- S2SnTaTe2 (P-6m2): PBE+D3(BJ) electronic DOS in a window of about ±0.2 eV centered on the Fermi energy 0.567 states/eV per atom
- HfSi3C2Ge2 (Amm2): PET-OMat-S (machine-learned potential) (remark: without LO-TO splitting) highest phonon wavenumber at q = 0 (without LO–TO splitting) 769 1/cm
- lanthanum oxyselenide (P-3m1), +2% axial strain in the [0001] direction: optB88-vdW m_h* (harmonic average over directions) 0.842 mₑ
- BiAsN2F2, sheet: HSE06+D3(BJ) calculated minimum direct energy gap 3.504 eV
- rutile niobium(IV) oxide: DFT (PBE) V/N 11.9 Å^3/atom [experiment: NbO2 (I41/a): volume = 11.71 Å³/atom (diffraction)]
- AsBGaN (P-6m2), at a pressure of 0.5 GPa: PBE+D3(BJ)+SOC V/N 16.8 Å^3/atom
- In7CCl12 (R-3): DFT (PBE) V/N 27.4 Å^3/atom
- rock-salt lithium chloride, +0.8% biaxial strain parallel to (110): HSE06@PBE calculated E_gap 7.77 eV [experiment: unstrained LiCl (Fm-3m): band gap = 9.4 eV]